First-principles data

Compound, Symmetry, Case, lab value, Method, Remark, Theoretical band gap [eV]
MgAu5Sn, P4/mmm, -, -, hybrid DFT (HSE06), -, 0.00
Ba3SSe2, P-3m1, "(11-20)-plane biaxial strain: +2%, cell clamped out of plane", -, evGW0@PBEsol, -, 3.54
Sn3In3SrBa2H3, R3, -, -, HSE12, -, 1.01
C6H9N5Pd, P-1, -, -, DFT (LDA), -, 3.00
PtV2Nb2, Pm, "Pm site ordering, fraction of unlike pairs = 55%", -, DFT (LDA), -, 0.00
Pb7Sc3, Cmmm, lattice parameters set to Gd3Pb7 values, -, hybrid DFT (HSE06), -, 0.00
C3Se8, P-1, -, -, HSE06+D3(BJ), -, 1.80
K2BaIrO4, I-4m2, -, -, hybrid DFT (HSE06), -, 2.34
TeF6, Im-3m, 6 GPa, -, evGW0@r2SCAN, -, 11.09
Co2WNb2Ti, I4mm, "(001)-plane biaxial strain: +3%, cell clamped out of plane", -, hybrid DFT (HSE06), -, 0.00
C18H14N2S4, P21/c, -0.5% biaxial strain in the (100) plane, -, HSE06+D3(BJ), -, 2.97
kesterite-type SnZnCu2S4, -, "ε = -3.6% along [110], all other strain components zero", -, hybrid DFT (HSE06), -, 1.53
TiHfGe, P-62m, -, -, DFT (r2SCAN), -, 0.00
BaSF, C2/m, -, band gap = 2.7 eV (optical reflectance), DD-RSH-CAM, -, 4.79
Cu3SrBa2As3, R32, under uniaxial strain of +0.5% in the [11-20] direction, -, hybrid DFT (HSE06), doubtful, 0.37
delafossite GaAgO2, R-3m, under uniaxial strain of +0.8% in the [0001] direction, "unstrained GaAgO2 (α, delafossite, R-3m): band gap = 2.38 eV", DSH, -, 2.43